DFT results

HSE06 run on ZrCuRbSe₃ (space group #11) finished: calculated energy band gap = 1.0 eV [lab value: ZrCuRbSe3 (Cmcm): band gap 0.95 eV (diffuse reflectance)]
HSE06 run on Ga₂HgCaCl₈ (space group #148) finished: calculated energy band gap = 3.4 eV
r²SCAN+U run on CoCaNaF₆ (space group #5) finished: calculated energy band gap = 2.4 eV
r²SCAN run on Pt₇Ge (space group #225) finished: calculated energy band gap = 0.0 eV
HSE06 run on ahlfeldite (NiSeO₃·2H₂O) finished: calculated energy band gap = 5.5 eV
HSE06 run on CsK3Cu2As2 (space group Pm) finished: calculated energy band gap = 1.6 eV
HSE06 run on Au4Si (space group Im-3m) finished: calculated energy band gap = 0.0 eV
HSE06 run on C₁₂H₃₂CuLi₂O₁₈ (space group #1) finished: calculated energy band gap = 4.0 eV
HSE06 run on Rb6H2ICl3 (space group C2/m) finished: calculated energy band gap = 4.4 eV
r²SCAN run on NiRuZnGe (space group F-43m) finished: calculated energy band gap = 0.0 eV
HSE06 run on Ta2NiS6 (space group C2/m) finished: calculated energy band gap = 0.2 eV
r²SCAN run on Pd₄MgY₃ (space group #123) finished: calculated energy band gap = 0.0 eV
HSE06 run on Ba₅I₂O₁₂ (space group #62) finished: calculated energy band gap = 4.6 eV
HSE06 run on BiLa₄Sb₃ (space group #139) finished: calculated energy band gap = 0.0 eV
HSE06 run on YB₃O₆ (space group #29) finished: calculated energy band gap = 7.2 eV
r²SCAN run on S-phase Al₂CuMg finished: calculated energy band gap = 0.0 eV